Q: What does r²SCAN+rVV10 give for cubic Ti3HfC4 in Pm-3m?
A: The average volume per atom is 10.7 Å^3/atom.

Task: estimate the r2SCAN meta-GGA result for hexagonal Ni3Nb in P63/mmc.
Answer: average volume per atom 12.0 Å^3/atom
As measured, Ni3Nb (Pmmn) has a volume of 12.32 Å³/atom (diffraction).

Task: estimate the HSE06 hybrid DFT result for triclinic NaMn11Ge11O36C in P1.
Answer: average volume per atom 12.3 Å^3/atom

Task: estimate the r²SCAN+rVV10 result for orthorhombic Sc2Te2Se in Fddd.
Answer: average volume per atom 27.7 Å^3/atom

Q: What does r²SCAN+rVV10 give for tetragonal Mg2Li2SbAs in I-42d?
A: The average volume per atom is 21.6 Å^3/atom.

Q: What does r²SCAN+rVV10 give for monoclinic Hf4Cd3Mg5O16 in Pm?
A: The average volume per atom is 11.2 Å^3/atom.

Q: What does r2SCAN meta-GGA give for LiLu3Cu2S6 in P31m?
A: The average volume per atom is 19.9 Å^3/atom.

Q: What does r2SCAN meta-GGA give for cubic ScCeSb2 in Fd-3m?
A: The average volume per atom is 29.6 Å^3/atom.

Task: estimate the HSE06 hybrid DFT result for monoclinic BiAsO4 in P21/m.
Answer: average volume per atom 15.3 Å^3/atom
In the lab, BiAsO4 (P21/c) shows a volume of 13.35 Å³/atom (diffraction).

Task: estimate the r2SCAN meta-GGA result for CsAl3Ge3O11 in P21.
Answer: average volume per atom 15.6 Å^3/atom

Task: estimate the r²SCAN+rVV10 result for monoclinic Nb3Cs2F9 in C2/m.
Answer: average volume per atom 18.7 Å^3/atom

Q: What does r2SCAN meta-GGA give for tetragonal Ru3Y2Si3 in P4/nmm?
A: The average volume per atom is 17.5 Å^3/atom.

Task: estimate the r²SCAN+rVV10 result for trigonal BiCsTe2 in P-3m1.
Answer: average volume per atom 40.6 Å^3/atom

Task: estimate the r2SCAN meta-GGA result for θ-Al2O3.
Answer: average volume per atom 9.3 Å^3/atom
In experiments on it, the volume is 9.37 Å³/atom (diffraction).

Q: What does r2SCAN meta-GGA give for cubic Yb2Ge2O7 in Fd-3m?
A: The average volume per atom is 10.8 Å^3/atom.
Measurements on it find a volume of 10.78 Å³/atom (diffraction).

Q: What does r2SCAN meta-GGA give for Sr4La5In5Ta2O24 in P1?
A: The average volume per atom is 14.2 Å^3/atom.

Task: estimate the r²SCAN+rVV10 result for monoclinic Be4CdTe5 in P21.
Answer: average volume per atom 24.4 Å^3/atom

Q: What does r²SCAN+rVV10 give for orthorhombic Sr3GeO in Pnma?
A: The average volume per atom is 25.4 Å^3/atom.
Measurements on it find a volume of 25.73 Å³/atom (diffraction).

Q: What does vdW-DF-cx give for alpha-GeSe in Pnma?
A: The average volume per atom is 22.4 Å^3/atom.
Experimentally, it has a volume of 22.91 Å³/atom (diffraction).

Q: What does r2SCAN meta-GGA give for tetragonal ScSrGe in I4/mmm?
A: The average volume per atom is 27.4 Å^3/atom.

Task: estimate the r2SCAN meta-GGA result for KSr2GdSn12O16 in P3.
Answer: average volume per atom 18.7 Å^3/atom

Task: estimate the r²SCAN+U+rVV10 result for Cu5O5N in P-1.
Answer: average volume per atom 10.8 Å^3/atom

Q: What does r2SCAN meta-GGA give for tetragonal Nb3CuBa2O10 in P4/mmm?
A: The average volume per atom is 15.9 Å^3/atom.

Task: estimate the r2SCAN meta-GGA result for tetragonal Al3Hg2Ir4 in I4/mmm.
Answer: average volume per atom 15.3 Å^3/atom

Task: estimate the r2SCAN meta-GGA result for orthorhombic Zr2ThN4 in Cmcm.
Answer: average volume per atom 13.6 Å^3/atom

Q: What does r2SCAN meta-GGA give for tetragonal SnGa2CdN4 in I-4?
A: The average volume per atom is 13.3 Å^3/atom.

Q: What does r2SCAN meta-GGA give for rhombohedral Sc7CuO12 in R3?
A: The average volume per atom is 11.4 Å^3/atom.

Task: estimate the r2SCAN meta-GGA result for tetragonal ScCoSr2PO3 in P4/nmm.
Answer: average volume per atom 15.4 Å^3/atom

Task: estimate the r2SCAN meta-GGA result for monoclinic CaNaSiTe3 in C2/m.
Answer: average volume per atom 32.9 Å^3/atom

Task: estimate the r2SCAN meta-GGA result for ThPt5Si in P4/mmm.
Answer: average volume per atom 17.4 Å^3/atom

Task: estimate the r2SCAN meta-GGA result for Cd4Te3Se in P63mc.
Answer: average volume per atom 33.5 Å^3/atom

Q: What does r²SCAN+rVV10 give for rhombohedral In3Sc5Mg4S16 in R-3m?
A: The average volume per atom is 21.7 Å^3/atom.